We ran HSE06 on CdO₈Zn₇ (No. 156) (ε_biax = -1% in the (11-20) plane) and found that its calculated min. direct gap is 1.722 eV, its strain energy per atom is 1.560 meV per atom and its average in-plane stress (σxx + σyy)/2 (tensile > 0) is -1.860 GPa.

When MoTaW₅ (No. 42) (ε_biax = -4.5% in the (001) plane) is calculated with HSE06, the calculated energy gap is 0.00 eV.

When SrS (Pm-3m) (at 3 GPa) is calculated with SOGGA11-X, the calculated energy gap is 4.33 eV. In experiments on SrS (Fm-3m) at ambient pressure, the band gap is 4.32 eV (an indirect gap, at an unstated temperature).

We ran PET-OMat-S (machine-learned potential) on Fe3Ru2Pt4Ni3 (P2/m) (remark: not the ground state; without LO-TO splitting) and found that its ω_max(Γ) is 243 1/cm.

We ran rSCAN on an ultrathin sheet of S₂Zr and found that its ionisation energy is 6.87 eV.

When In3Te4 (R-3m) (+3% uniaxial strain along [0001]) is calculated with HSE06+D3(BJ), the calculated energy gap is 0.00 eV.

When Cd₃Cu₄Rh (No. 139) is calculated with LDA, the cell volume per atom is 14.0 Å^3/atom.

When MoNb₂Se₈W (No. 25) is calculated with optB88-vdW, the cell volume per atom is 22.3 Å^3/atom.